Computed values

When beta-cristobalite SiO2 (space group I-42d, tetragonal) is calculated with DFT-PBEsol, the elastic stiffness c13 is 13.07 GPa, the elastic stiffness c33 is 82.30 GPa, the elastic stiffness c44 is 19.53 GPa, the Hill-averaged Poisson ratio is 0.047, the longitudinal wave speed c_L in a polycrystal is 5.229 km s⁻¹ and the S-wave velocity of the polycrystalline material is 3.606 km s⁻¹. When SiO2 (amorphous) is measured, the Poisson's ratio is 0.17 (glass) and the longitudinal speed of sound is 5900 m/s (silica glass). When SiO2 (quartz, P3121) is measured, the transverse speed of sound is 3850 m/s, or 3.85 km/s (single crystal, 0° Y-cut thickness shear, constant field).

We ran DFT-PBE on Ru2LaGe2 (space group I4/mmm, tetragonal) and found that its mean density of states in a window of roughly ±0.2 eV centred on E_F is 0.493 states/eV per atom.

We ran DFT-PBEsol on Al2OsNi (space group P4/mmm, tetragonal) and found that its computed band gap is 0.00 eV.

We ran DFT-PBE on cooperite (PtS) (-2% (001) biaxial strain) and found that its strain energy E_s is 7.593 meV per atom and its avg. in-plane stress (+ = tension) is -3.128 GPa.

When NaH (space group Fm-3m) is calculated with DFT-PBEsol, the G_H is 20.41 GPa, the Hill-averaged Young's modulus is 47.75 GPa, the elastic stiffness c11 is 47.54 GPa, the elastic stiffness c12 is 12.40 GPa, the elastic stiffness c44 is 22.56 GPa and the Hill-averaged Poisson ratio is 0.170.

We ran r2SCAN+D3(BJ)-ATM on GaAuLa (space group P6_3/mmc, hexagonal) and found that its average volume per atom is 23.5 Å³ per atom.

When MgGeN2 (space group I-42d, tetragonal) is calculated with DFT (LDA), the computed band gap is 2.83 eV. As measured, MgGeN2 (Pna21) has a band gap of 4.28 eV (film, optical transmittance).

We ran DFT-PBEsol on Al2AgTi (space group P-6m2, hexagonal) and found that its wavenumber of the lowest-lying optical phonon at the Brillouin zone centre (negative if imaginary) is 93.46 cm^-1, its ρ_ph(300 K) in the ab plane is 17.54 micro-ohm cm, its ρ_c (phonon-limited, 300 K) is 66.97 micro-ohm cm and its electronic MFP λ_e (T = 300 K) is 8.289 nm.

When GaBPSb (space group P3m1, trigonal) is calculated with PBEsol+SOC, the computed band gap is 0.46 eV.

We ran DFT (LDA) on Ni3Si (space group Pm-3m) and found that its average volume per atom is 10.1 Å³ per atom.

We ran PET-MAD-S 1.6 (machine-learned potential) on AlRhTaTi (space group P4mm, tetragonal) and found that its wavenumber of the lowest-lying optical phonon at the Brillouin zone centre (negative if imaginary) is 105.1 cm^-1.

When Al2InN3 (space group P3m1, trigonal) is calculated with DFT-PBEsol, the bulk modulus B is 174 GPa.

When Al2GaPAs2 (space group P3m1, trigonal) is calculated with DFT-PBEsol, the average volume per atom is 22.0 Å³ per atom.

We ran DFT-PBEsol on AlMoN2 (space group P3m1, trigonal) and found that its ρ × λ (directional average) is 10.64 10⁻¹⁶ Ω m², its in-plane ρλ product is 11.89 10⁻¹⁶ Ω m², its ρ × λ parallel to the c axis is 8.792 10⁻¹⁶ Ω m², its Hill-averaged Poisson ratio is 0.344, its longitudinal wave speed c_L in a polycrystal is 7.632 km s⁻¹ and its S-wave velocity of the polycrystalline material is 3.718 km s⁻¹.

When AuRh2Sc3 (space group P-3m1, trigonal) is calculated with rSCAN, the average volume per atom is 17.6 Å³ per atom.

We ran DFT-PBEsol on cassiterite (SnO2) and found that its bulk modulus B is 190 GPa. Experimentally, it has a bulk modulus of 218 GPa (rutile, K' assumed 7).

We ran DFT (LDA) on GaBNAs (space group P-6m2, hexagonal) and found that its average volume per atom is 15.3 Å³ per atom.

We ran r2SCAN+D4 on AlB2P2As (space group I-4m2, tetragonal) (uniaxial [001] strain of +1.5%, laterally clamped) and found that its strain energy E_s is 2.690 meV per atom and its uniaxial normal stress (compression negative) is 3.900 GPa.

We ran PET-OMAD-S (machine-learned potential) on AgAlTe2 (space group I-42d) (remark: without LO-TO splitting) and found that its maximum zone-center phonon frequency (no LO-TO splitting) is 310 cm^-1.

When Al5CuTaW (space group P4/mmm, tetragonal) is calculated with MACE-MPA-0 (machine-learned potential), the G_H is 73.55 GPa, the Hill-averaged Young's modulus is 192.5 GPa, the elastic stiffness c11 is 203.3 GPa, the elastic stiffness c12 is 175.0 GPa, the elastic stiffness c13 is 100.3 GPa and the elastic stiffness c33 is 365.1 GPa.

We ran DFT-PBEsol on AgAl (space group P3m1) and found that its ρ_ph(300 K) in the ab plane is 8.773 micro-ohm cm, its ρ_c (phonon-limited, 300 K) is 9.350 micro-ohm cm, its e-ph coupling constant is 0.421 and its electronic MFP λ_e (T = 300 K) is 14.88 nm.

We ran DFT (r2SCAN) on ZnO (space group F-43m) (+2.4% uniaxial strain along [110], other dimensions held) and found that its directional harmonic mean hole mass ⟨1/m_h*⟩⁻¹ is 0.504 mₑ, its strain energy E_s is 4.654 meV per atom and its uniaxial normal stress (compression negative) is 5.320 GPa. In experiments on unstrained ZnO (P63mc), the hole mass is 0.59 m_e (overall value).

We ran WC on hcp Re (space group P63/mmc) and found that its computed band gap is 0.00 eV. As measured, it has a band gap of 0 eV (a metal, no gap).

We ran rVV10 on CsCl-type PtSc and found that its mean density of states in a window of roughly ±0.2 eV centred on E_F is 0.656 states/eV per atom, its ħω_p (directional average) is 6.969 eV and its ρ × λ (directional average) is 7.571 10⁻¹⁶ Ω m².